Simulation summary

Formula & Symmetry & System & Method & Result & measured \\
\hline
SnMn3C & R-3m & - & HSEsol & largest atomic spin magnetic moment 3.058 μB & SnMn3C (cubic antiperovskite, Pm-3m): ordered moment = 2.4 μB (powder, for Mn, neutron diffraction) \\
2H-YCuO2 & P63/mmc & at 12 GPa & PET-OMAD-S (machine-learned potential) & volume per atom 13.8 Å^3/atom & - \\